DFT (PBEsol) gives monoclinic Ta3VC4 (P21/m, No. 11) (biaxially strained by +2% in the (001) plane) a volume of 11 Å³ per atom. PET-OMat-S+D3(BJ) (machine-learned potential) gives orthorhombic Na2LiS3 (Amm2, No. 38) (under 3 GPa pressure) a volume of 18 Å³ per atom. PET-OMat-S (machine-learned potential) predicts that tetragonal Sr2TiHfO6 (P4/mmm, No. 123) (under 6 GPa pressure) has a volume of 13 Å³ per atom. DFT (r2SCAN) gives hexagonal ThGa2 (P6/mmm, No. 191) (biaxially strained by -1.5% in the (0001) plane) a volume of 22 Å³ per atom. Measurements on unstrained ThGa2 (P6/mmm) find a volume of 22.17 Å³/atom (diffraction). PET-OMAD-S (machine-learned potential) predicts that trigonal Ge5Si3 (P3m1, No. 156) has a volume of 22 Å³ per atom. GFN1-xTB (tight binding) gives rhombohedral Ga6N5As (R32, No. 155) a volume of 16 Å³ per atom. CHGNet 0.3.0 (machine-learned potential) gives Pb2BiNbO6 (Amm2) (-2% uniaxial strain along [001]) a volume of 18 Å³ per atom. rev-vdW-DF2 predicts that 2H-WTe2 (P63/mmc, No. 194) has a volume of 25 Å³ per atom. optB86b-vdW+U gives 2H-CuGaO2 (P63/mmc) a volume of 11 Å³ per atom. Experiment gives CuGaO2 (R-3m) a volume of 11.32 Å³/atom (diffraction). DFT (PBE) predicts that rhombohedral CoAuIn2Al2 (R-3m, No. 166) has a volume of 20 Å³ per atom. DFT (PBE) predicts that cubic MgIn3 (Pm-3m, No. 221) has a volume of 25 Å³ per atom. DFT (PBEsol) predicts that AuAlMn3O8 (Cm) has a volume of 10 Å³ per atom.